* tetragonal RuNiAl2 in P4/mmm, biaxially strained by -2% in the (110) plane: DFT (PBEsol) a-axis lattice constant 2.960 angstrom, c 5.563 angstrom, density ρ 7.285 g cm⁻³, ⟨d_NN⟩ 2.482 angstrom, distance from nickel to the closest atom in its first coordination shell 2.479 angstrom, largest Ni–ligand distance in the first coordination shell 2.960 angstrom
* perovskite lanthanum scandate, +4.5% uniaxial deformation along [100]: DFT (PBEsol) a-axis lattice constant 6.023 angstrom, unit-cell parameter b 7.949 angstrom, c 5.558 angstrom, density ρ 5.787 g cm⁻³, ⟨d_NN⟩ 2.148 angstrom, distance from oxygen to the closest atom in its first coordination shell 2.079 angstrom; vs measured: LaScO3 (Pnma): a = 5.791, b = 8.095, c = 5.68 Å (diffraction, on the paper's own axes); unstrained LaScO3 (perovskite, Pnma): density = 5.786 g/cm³ (from unit-cell volume)
* monoclinic Ta2NbVO10 in Pm, +1% uniaxial deformation along [100]: DFT (r2SCAN) a-axis lattice constant 3.961 angstrom, unit-cell parameter b 3.777 angstrom, c 12.67 angstrom, density ρ 5.833 g cm⁻³, ⟨d_NN⟩ 1.829 angstrom, distance from vanadium to the closest atom in its first coordination shell 1.599 angstrom
* AuO2F6 in P-1: r2SCAN+D3(BJ) a-axis lattice constant 4.721 angstrom, density ρ 5.053 g cm⁻³, ⟨d_NN⟩ 1.751 angstrom; vs measured: a = 4.933, b = 4.973, c = 5.006 Å (diffraction, on the paper's own axes)
* monoclinic Sb4S3Te3 in C2/m: DFT (LDA) a-axis lattice constant 19.05 angstrom, unit-cell parameter b 4.062 angstrom, c 7.024 angstrom, density ρ 5.936 g cm⁻³, ⟨d_NN⟩ 2.780 angstrom, lattice parameter β (conventional cell) 96.16 °
* ZrTa5C6 in P-3m1: DFT (PBEsol) a-axis lattice constant 3.166 angstrom, c 15.52 angstrom, density ρ 13.17 g cm⁻³, ⟨d_NN⟩ 2.229 angstrom
* BeHgZn2Te4 in Pm, +1.5% biaxial strain in the (001) plane: DFT (PBEsol) a-axis lattice constant 7.153 angstrom, unit-cell parameter b 4.332 angstrom, c 7.337 angstrom, density ρ 6.215 g cm⁻³, ⟨d_NN⟩ 2.573 angstrom, distance from mercury to the closest atom in its first coordination shell 2.772 angstrom
* monoclinic W2MoReTe8 in Pm, under 2 GPa pressure: PBE+D3(BJ) a-axis lattice constant 6.264 angstrom, unit-cell parameter b 3.434 angstrom, c 13.22 angstrom, density ρ 9.797 g cm⁻³, ⟨d_NN⟩ 2.710 angstrom, distance from rhenium to the closest atom in its first coordination shell 2.668 angstrom
* tetragonal BaCaZr2O6 in P4/mmm, initial structure: P4/mmm, variant 1: DFT (PBEsol) a-axis lattice constant 5.865 angstrom, c 4.142 angstrom, density ρ 5.311 g cm⁻³, ⟨d_NN⟩ 2.242 angstrom, minimum Zr–neighbor distance d_min 2.071 angstrom
* monoclinic Li6MnNi2O6 in C2/c: PBE+U a-axis lattice constant 10.93 angstrom, unit-cell parameter b 10.50 angstrom, c 5.396 angstrom, lattice parameter β (conventional cell) 117.0 °
* orthorhombic Fe3Co5 in Amm2, biaxially strained by -2.4% in the (001) plane: DFT (PBEsol) a-axis lattice constant 3.997 angstrom, unit-cell parameter b 4.790 angstrom, c 8.749 angstrom, density ρ 9.164 g cm⁻³, ⟨d_NN⟩ 2.387 angstrom, distance from iron to the closest atom in its first coordination shell 2.385 angstrom
* MgZnO2 in Pmc21, +3% uniaxial strain along [100]: DFT (r2SCAN) a-axis lattice constant 3.363 angstrom, unit-cell parameter b 5.545 angstrom, c 5.097 angstrom, density ρ 4.252 g cm⁻³, ⟨d_NN⟩ 1.972 angstrom, distance from magnesium to the closest atom in its first coordination shell 1.970 angstrom
* cubic BZO in Pm-3m, -1.2% uniaxial deformation along [111]: DFT (PBEsol) a-axis lattice constant 4.183 angstrom, density ρ 6.274 g cm⁻³, ⟨d_NN⟩ 2.262 angstrom, distance from zirconium to the closest atom in its first coordination shell 2.092 angstrom, largest Zr–ligand distance in the first coordination shell 2.092 angstrom, mean transverse normal strain 0.331 %; vs measured: unstrained BaZrO3 (Pm-3m): a = 4.19 Å; unstrained BaZrO3 (cubic, Pm-3m): density = 6.26 g/cm³ (theoretical (X-ray) density)
* V2SeS in C2/m, -2.25% uniaxial strain along [010]: DFT (PBEsol) a-axis lattice constant 13.57 angstrom, unit-cell parameter b 3.139 angstrom, c 5.725 angstrom, density ρ 6.375 g cm⁻³, ⟨d_NN⟩ 2.357 angstrom, distance from vanadium to the closest atom in its first coordination shell 2.284 angstrom
* monoclinic Al6P2As3Sb in Cm: DFT (PBE) a-axis lattice constant 7.005 angstrom, unit-cell parameter b 12.13 angstrom, c 6.650 angstrom, density ρ 3.352 g cm⁻³, ⟨d_NN⟩ 2.445 angstrom, lattice parameter β (conventional cell) 90.00 °
* rhombohedral BFO, +0.8% uniaxial deformation along [0001]: DFT (PBE) (remark: not the ground state) a-axis lattice constant 5.561 angstrom, c 13.96 angstrom, density ρ 8.337 g cm⁻³, ⟨d_NN⟩ 2.057 angstrom, distance from oxygen to the closest atom in its first coordination shell 1.983 angstrom, largest O–ligand distance in the first coordination shell 2.062 angstrom; vs measured: unstrained BiFeO3 (rhombohedral R3c): density = 8.33 g/cm³ (powder, X-ray density, XRD Rietveld); unstrained BiFeO3 (R3c): a = 5.572, c = 13.835 Å (10 K, diffraction)
* tetragonal Mg9Gd2Os4Zn8 in I-42m: PBE+U a-axis lattice constant 9.577 angstrom, c 10.06 angstrom
* hexagonal Ti3Co3Ge2Si in P-6, biaxially strained by +2% in the (0001) plane: DFT (PBEsol) a-axis lattice constant 6.154 angstrom, c 3.647 angstrom, density ρ 6.855 g cm⁻³, ⟨d_NN⟩ 2.415 angstrom, distance from silicon to the closest atom in its first coordination shell 2.322 angstrom, largest Si–ligand distance in the first coordination shell 2.558 angstrom
* monoclinic Cu2Ag5In3 in Pm, biaxially strained by -3% in the (001) plane: DFT (PBE) a-axis lattice constant 6.451 angstrom, unit-cell parameter b 3.038 angstrom, c 9.703 angstrom, density ρ 8.964 g cm⁻³, ⟨d_NN⟩ 2.760 angstrom, distance from silver to the closest atom in its first coordination shell 2.734 angstrom
* Ca2Br3Cl in Pm, +2.4% uniaxial strain along [001]: DFT (r2SCAN) a-axis lattice constant 6.415 angstrom, unit-cell parameter b 4.276 angstrom, c 6.990 angstrom, density ρ 3.079 g cm⁻³, ⟨d_NN⟩ 2.831 angstrom, distance from chlorine to the closest atom in its first coordination shell 2.764 angstrom
* orthorhombic Li12Mn4SO11 in Amm2, biaxially strained by +3% in the (010) plane: DFT (PBEsol) (remark: not the ground state) a-axis lattice constant 3.668 angstrom, unit-cell parameter b 12.61 angstrom, c 13.28 angstrom, density ρ 2.765 g cm⁻³, ⟨d_NN⟩ 1.904 angstrom, distance from sulfur to the closest atom in its first coordination shell 2.230 angstrom
* orthorhombic Co2Cr3MnC4 in Cmcm: DFT (PBE) a-axis lattice constant 2.871 angstrom, unit-cell parameter b 9.218 angstrom, c 13.25 angstrom
* rhombohedral CSiO4 in R-3m, under 8 GPa pressure: DFT (PBE) a-axis lattice constant 4.797 angstrom, c 24.02 angstrom, density ρ 2.166 g cm⁻³, ⟨d_NN⟩ 1.445 angstrom, mean distance between the carbon site and the 4 closest atoms 1.417 angstrom
* tetragonal Nb2Cr2Ni2C in I-4m2: DFT (PBE) a-axis lattice constant 7.909 angstrom, c 11.32 angstrom